Computed values

According to r2SCAN+rVV10, KTlGeTe5 (I4/mcm) has a density of 6.00 g/cm³, an energy above competing phases of -4 meV/atom and a cohesive energy of 2.87 eV/atom. According to r²SCAN, trigonal Al1 Ni2 (P-3m1) has a density of 7.12 g/cm³, an energy above competing phases of 30 meV/atom, a cohesive energy of 4.78 eV/atom and a states at Fermi level of 0.50 per eV per atom. According to HSE06, beta-lithium antimonide has a theoretical band gap of 1.19 eV. Experiment gives it a band gap of 1.25 eV (β). At the r2SCAN+rVV10 level, monoclinic Sc2 Sn1 Te4 (C2/m) shows a volume of 31.9 Å³ per atom. According to RPBE, the (110) surface of Co2CrGa (Fm-3m) (slab: large) has an adsorption energy of H by RPBE of -0.643 eV. According to r²SCAN, the hexagonal B8 Nb7 Ru6 (21-31) surface (P6/m) has a surface energy of 3.00 J/m². At the r²SCAN level, tetragonal Al9 Ir2 La1 (I4_1/amd) shows a formation energy of -0.65 eV per atom. At the HSE06 level, monoclinic sodium hexafluoroindate (P2_1/c) shows a theoretical least direct gap of 7.63 eV. At the r²SCAN level, trigonal Mg5 Nb4 O15 (P-3c1) shows a shear modulus of 41 GPa and a Young's modulus of 114 GPa. At the r²SCAN level, O(i) in monoclinic As4 Li5 (C2/m) shows a binding energy of one added O atom of 2.41 eV, a volume that one added O atom takes up of 8.1 Å³ and a change of the cell's net moment with one O atom added of 0.00 μB. According to the study of a defect (r2SCAN+rVV10, against HSE06's band edges), N(i) in monoclinic Cd2 Hg1 Te3 (Cc) has a defect's formation energy in mid-gap, under the growth that favours it of 4.44 eV. At the r²SCAN level, triclinic Mg8 O16 V5 (P-1) shows a formation energy of -2.79 eV per atom. At the r2SCAN+rVV10 level, KAg (R-3m) shows a barrier to sliding of 0.27 meV/Å² and a barrier to sliding, at the harder gap if there are two of 0.27 meV/Å². At the r²SCAN level, TiBi2 (I4/mcm) shows a bulk modulus of 72 GPa. At the r²SCAN level, Gd7TmGa8O24 (Cm) (remark: 4f moments left out; the magnetic order is undecided) shows a magnetic moment of 0.17 μB per atom. At the HSE06 level, a neutral O vacancy in YAlO3 (Pnma) (O-rich) shows a formation energy of 6.77 eV. According to r²SCAN, orthorhombic In1 Rh2 (Pnma) has a formation energy of -0.25 eV per atom. According to r²SCAN, zircon-type TmCrO4 (remark: 4f moments left out) has a magnetic moment of 0.17 μB per atom. At the r2SCANh level, monoclinic Bi1 I10 In1 O30 Rb4 (C2) (non-spin-polarized) shows a theoretical band gap of 4.37 eV. At the r²SCAN level, the orthorhombic Al1 Cu8 Si2 (100) surface (Immm) shows a surface energy of 1.43 J/m². According to G0W0 from r2SCAN, Sm4O4Se3 (Amm2) (remark: 4f levels left out) has a theoretical band gap by G0W0 of 2.46 eV. Experiment gives it a band gap of 1.9 eV (diffuse reflectance). At the r²SCAN level, V(Al)⁰ in T2-MgAl2C2 (Al-rich) shows a formation energy of 4.57 eV. According to GGA-PBEsol, interstitial O in Zr5Si4 (P41212) has a binding energy of one added O atom of 3.43 eV, a volume that one added O atom takes up of 7.1 Å³ and a change of the cell's net moment with one O atom added of 0.00 μB. At the r²SCAN level, interstitial C in Hf3ZrN (Cm) shows a binding energy of one added C atom of 1.68 eV, a volume that one added C atom takes up of 3.2 Å³ and a change of the cell's net moment with one C atom added of 0.00 μB. According to r²SCAN, the orthorhombic V1 W1 (011) surface (Cmmm) has a surface energy of 3.61 J/m². At the r2SCAN+rVV10 level, tetragonal Al4 Ge1 Sb2 Se1 (I-42m) shows a density of 3.97 g/cm³, an energy above competing phases of 39 meV/atom and a cohesive energy of 3.71 eV/atom. According to r²SCAN, monoclinic Ag1 Cd1 In1 Po3 (Cm) has a magnetic moment of 0.00 μB per atom. According to r2SCAN+U, interstitial N in Ba2HoCu2CoO7 (Pmmm) (remark: 4f moments left out) has a binding energy of one added N atom of -1.95 eV, a volume that one added N atom takes up of 22.1 Å³ and a change of the cell's net moment with one N atom added of 1 μB. At the r²SCAN level, triclinic C8 Mn1 N32 Si15 (P1) shows a volume of 13.0 Å³ per atom. According to HSE06+D3, hexagonal lithium zinc antimonide (P6_3mc) has a magnetic moment of 0.00 μB per atom. According to HSE06, indium phosphide has a theoretical least direct gap of 1.36 eV. In the lab, it shows a band gap of 1.35 eV (sphalerite, at Γ). At the r2SCAN+rVV10 level, the γ-trititanium pentoxide (310) surface shows a surface energy of 1.43 J/m².